PBE predicts that PbGa2O4 [Ama2] has a theoretical band gap of 3.45 eV.
PBEsol gives Ba2TiMnO6 [Fm-3m] (remark: not the ground state) a theoretical band gap of 0.92 eV.
GLLB-SC gives ZrTiO4 [R-3m] (external pressure of 1.5 GPa) a theoretical band gap of 3.45 eV. As measured, ZrTiO4 (alloy, Pbcn) at ambient pressure has a band gap of 3.65 eV (diffuse reflectance at room temperature).
HSE06 predicts that Pb2ZrTiO6 [Pmm2] has a theoretical band gap of 3.66 eV.
SCAN gives GeSiO4 [Ima2] (in the unit cell of SnSiO4) a theoretical band gap of 3.43 eV.
B3LYP gives CaTiO3 [R3m] a theoretical band gap of 4.14 eV. Experiment gives CaTiO3 (Pnma) a band gap of 3.3 eV (powder, diffuse reflectance).
PBEsol+D3 gives InAlP2 [P-4m2] (+1% biaxial strain in the (001) plane) a theoretical band gap of 1.47 eV. In the lab, In0.5Al0.5P (zincblende random alloy, F-43m) shows a smallest direct gap of 2.6 eV (film, low-temperature optical absorption).
HSE06 gives Sr4AlGa3Si4H4 [P3m1] a theoretical band gap of 0.80 eV.
PBE predicts that NbReGe2Si2 [Cm] ((001) in-plane biaxial strain of +1%) has a theoretical band gap of 0.00 eV.
WC predicts that TaInS2 [P63/mmc] has a theoretical band gap of 0.00 eV.
PBE0 gives Sr3HfTiO7 [I4mm] ((001) in-plane biaxial strain of -2.4%) a theoretical band gap of 4.23 eV.
GW (G₀W₀@PBE) predicts that tetragonal BaTiO3 [P4mm] has a theoretical band gap of 3.30 eV. As measured, BaTiO3 (P4mm) has a band gap of 3.25 eV.
PBE+D3(BJ) gives AuBiAsF [P3m1] (in the unit cell of AuBiPF) a theoretical band gap of 0.00 eV.
PBE0 gives NaCl a theoretical band gap of 7.08 eV. As measured, it has a band gap of 8.6 eV (NaCl structure).
HSE06@PBE predicts that LiAlH4 [P-43m] ((110) in-plane biaxial strain of -0.75%) has a theoretical band gap of 4.92 eV.
PBEsol predicts that a 2D sheet of Bi3SbTe6 (+1% in-plane biaxial strain) has a theoretical band gap of 0.73 eV.